First-principles data

crystal & space group & case & measured & method & volume [Å³ per atom] \\
\hline
Ca1 F6 Ni1 & R-3 & - & - & AM05 & 13.5 \\
Ag2 K1 Na1 Se2 & P-3m1 & - & - & MS-PBEl & 25.9 \\
silicon(IV) oxide (SiO2) & P21/c & +1.5% biaxial strain parallel to (100) & unstrained SiO2 (P3221): volume 12.56 Å³/atom (diffraction) & r2SCAN & 15.0 \\
As2 Cd1 P2 Sn2 Zn1 & C2 & +3% [001] uniaxial strain & - & PBEsol & 25.2 \\
Mg2ScSn & P4/mmm & - & - & vdW-DF-cx & 21.4 \\
Cd3 Se2 Te1 & P3m1 & +1.5% biaxial strain parallel to (0001) & - & rSCAN & 31.5 \\
Co1 Rh1 Ta1 & P63/mmc & - & - & rSCAN & 13.7 \\
Al1 Pt2 & Fm-3m & - & - & optB88-vdW & 16.4 \\
Ag1 Ba1 Sr1 Zn1 & R3m & - & - & r2SCAN & 38.1 \\
Cu4 Pd1 & I4/m & +0.75% [001] uniaxial strain & unstrained Cu4 Pd1 (P42/m): volume 12.44 Å³/atom (diffraction) & OFR2 & 12.1 \\
Ag1 Cd2 Sc1 & Fm-3m & +0.8% biaxial strain parallel to (111) & - & r2SCAN & 19.9 \\
Ti4BN3 & Pm-3m & - & - & HSE06 & 9.7 \\